## R-phase BiFeO3, at 15 GPa
GGA-PBE results
hole effective mass (harmonic mean over directions): 2.986 m₀
max. atomic spin moment m_s: 3.560 μ_B
expt.: BiFeO3 (rhombohedrally distorted perovskite, R3c) at ambient pressure: ordered moment 4.11 μB (single crystal, for Fe)

## cubic RbCdCl3 [Pm-3m]
GW (G₀W₀@PBE) results
theoretical minimum vertical band gap: 4.347 eV

## BeBrCl [#55]
PBE+D3(BJ) results
static relative permittivity: 4

## orthorhombic NaTaO3 [#62], at 2 GPa
GGA-PBEsol results
V/N: 12 Å³/atom
expt.: NaTaO3 (Pnma) at ambient pressure: volume 12.54 Å³/atom (diffraction)